Calculated properties

Q: What does HSE06 with spin-orbit coupling where it matters, at 300 K give for Hg2VO3 (space group P-1) (carriers: holes)?
A: The hole density-of-states effective mass (HSE06) is 1.60 m0.

Q: What does r²SCAN+rVV10 give for InGeSe (space group #166)?
A: The net spin moment is 0.00 μB/atom.

Q: What does r2SCAN give for AlSi2ON3 (space group #11)?
A: The shear modulus is 96 GPa and the Young's modulus is 251 GPa.
Experiment gives AlSi2ON3 (β, P63/m) a Young's modulus of 230 GPa (ceramic).

Q: What does r2SCAN give for the (01-12) surface of Sr2PtInGaAs3 (space group P3m1)?
A: The surface energy γ is 0.78 J m⁻².

Task: estimate the LDA result for a (011)-oriented Ti2Sc6O13 surface (space group #38).
Answer: surface energy γ 0.96 J m⁻²

Task: estimate the r2SCAN result for Ru3VSc2 (space group #194) (remark: the magnetic order is undecided).
Answer: largest atomic magnetic moment 0.18 Bohr magnetons, Js 0.00 T, absolute value of the spin polarization at EF 0.00 % and energy change from FM to the most stable non-FM ordering -1 meV per magnetic atom

Task: estimate the r²SCAN+rVV10 result for the (110) surface of NF3 (space group Pnma).
Answer: surface energy γ 0.09 J m⁻²

Q: What does r2SCAN give for Sc2AsS (space group #166)?
A: The net spin moment is 0.00 μB/atom.

Task: estimate the r²SCAN+U result for Mo2NaRbO4 (space group #10) (remark: without scattering by spins).
Answer: r2SCAN+U phonon thermal conductivity in the a direction at room temperature from Boltzmann transport theory 3.79 W/(m K), r2SCAN+U phonon thermal conductivity in the b direction at room temperature from the Boltzmann transport equation 3.85 W/(m K), κL along c at room temperature (r2SCAN+U, phonon BTE) 1.85 W/(m K), maximum directional κL at room temperature from the r2SCAN+U phonon Boltzmann transport equation 3.85 W/(m K) and average lattice thermal conductivity of the isotopically pure crystal at room temperature (BTE, r2SCAN+U) 3.18 W/(m K)

Task: estimate the r2SCAN result for Re6Sr4O19 (space group #164).
Answer: heat of formation -2.12 eV per atom

Q: What does r²SCAN+rVV10, from the Fermi surface give for TlIn3F6 (space group P4/mmm)?
A: The mean intraband plasma frequency is 2.26 eV.

Q: What does r²SCAN+rVV10, with independent particles give for Ir2Te5 (space group #58)?
A: The thin-film extinction coefficient (k) at λ = 365 nm is 2.80 and the real part of the film's complex refractive index at 365 nm is 3.12.

Q: What does r²SCANh give for GaLuRbCsO4 (space group #29)?
A: The computed bandgap is 4.78 eV.

Task: estimate the r2SCAN result for a (001)-oriented Rh2Si surface (space group #62).
Answer: surface energy γ 2.25 J m⁻²

Task: estimate the r2SCAN result for the (116) surface of TaNb2B3O12 (space group I41/amd).
Answer: surface energy γ 1.01 J m⁻²

Task: estimate the r²SCAN+rVV10 result for NdNOF4 (space group #11).
Answer: V/N 13.3 Å3/atom

Q: What does r²SCAN's bands fitted to HSE06's (with spin-orbit coupling) give for TaAgCa2O6 (space group #11)?
A: The HSE06+SOC band gap of the bands used (negative for band overlap) is 1.67 eV.

Q: What does r2SCAN give for Ta7Co8AlGe8 (space group F-43m)?
A: The V/N is 15.1 Å3/atom.

Task: estimate the Boltzmann transport with scattering in proportion to the density of states (r²SCAN's bands fitted to HSE06's, with spin-orbit coupling) result for SnPd3O8 (space group #14) (temperature: 900, bands: hse06, doping: 19).
Answer: Seebeck coefficient α at 900 K for 10¹⁹ cm⁻³ electron doping with relaxation time τ ∝ 1/DOS -572 μV K⁻¹ and thermopower at 900 K for 10¹⁹ cm⁻³ hole doping with a scattering rate proportional to the density of states 626 μV K⁻¹

Q: What does Boltzmann equation in r²SCAN+rVV10 give for BiScS3 (space group P21/m) (temperature: 300)?
A: The mean κ_lat at room temperature obtained by solving the phonon Boltzmann equation with r2SCAN force constants is 2.39 W/(m K), the lattice thermal conductivity along the least conductive direction at room temperature (dispersion-corrected r2SCAN) is 1.12 W/(m K), the maximum-to-minimum directional phonon thermal conductivity ratio at room temperature from vdW-corrected r²SCAN is 3.4, the mode-averaged phonon linewidth normalized by frequency at room temperature in r2SCAN with van der Waals corrections is 2.7 % and the relative coherence contribution to the lattice thermal conductivity at room temperature (BTE, r2SCAN) is 8.82 %.

Task: estimate the r2SCAN result for alpha-LiBO2.
Answer: heat of formation -2.55 eV per atom
Measurements on it find a formation enthalpy of -1032.2 kJ/mol (298.15 K).

Task: estimate the r²SCAN+D4 result for a (0001)-oriented Ta2CSe2 surface (space group #164).
Answer: vacuum work function 5.03 eV

Q: What does r2SCAN give for Sn3RhCo3Ge3Te6 (space group #146)?
A: The heat of formation is -0.23 eV per atom.

Q: What does HSE06 give for CuLi2NaH4 (space group #121)?
A: The heat of formation is -0.27 eV per atom.

Task: estimate the r2SCAN result for the (10-12) surface of Ti4GeB2N2 (space group P-6m2).
Answer: surface energy γ 2.15 J m⁻²

Q: What does r2SCAN give for MoOF4 (space group #79)?
A: The shear modulus is 9 GPa and the Young's modulus is 22 GPa.

Q: What does r²SCAN+U give for NiScO3 (space group R3)?
A: The largest atomic magnetic moment is 1.57 Bohr magnetons, the Js is 0.23 T and the energy change from FM to the most stable non-FM ordering is 12.1 meV per magnetic atom.

Q: What does phonons at Γ and the response to a field (r²SCAN+rVV10) give for Au6Sn7Si3P12 (space group C2)?
A: The total (electronic + ionic) dielectric constant passed to AMSET is 31.4 and the effective polar optical phonon energy ħω_po is 11 meV.

Task: estimate the r²SCAN+D4 result for GeSe (space group #63).
Answer: bulk modulus 26 GPa
In the lab, GeSe (Pnma) shows a bulk modulus of 37.9 GPa.

Task: estimate the Boltzmann equation in PET-MAD, on a structure that the potential relaxed and DFT didn't result for ZnBeS2 (space group P-4m2) (temperature: 300).
Answer: mean LTC at room temperature (phonon Boltzmann equation, machine-learned force field) 30.44 W/(m K), BTE-calculated κ_latt in the direction of easiest heat flow at room temperature (ML interatomic potential) 34.69 W/(m K), lattice thermal conductivity along the least conductive direction at room temperature (BTE, machine-learned potential) 21.93 W/(m K), κL,max/κL,min at room temperature (MLIP, BTE) 1.58, mean lattice contribution to the thermal conductivity at room temperature with all elements monoisotopic (Boltzmann equation, machine-learnt potential) 33.65 W/(m K) and average phonon broadening relative to mode frequency at room temperature from the BTE with a machine-learning force field 0.56 %

Q: What does r²SCAN+rVV10 with independent particles and HSE06's gap give for Al2Zn5Mg2O14H14Br4Cl2F4 (space group #1)?
A: The variation of the optical absorption onset with polarisation is 2.54 eV, the ion-clamped dielectric constant within the independent-particle approximation (IPA) is 3.10 and the photovoltaic efficiency limit for an absorber thickness of 500 nm is 0.8 %.

Q: What does DD-RSH-CAM with spin-orbit coupling give for NbTlO2F2 (space group #38)?
A: The computed bandgap is 5.26 eV.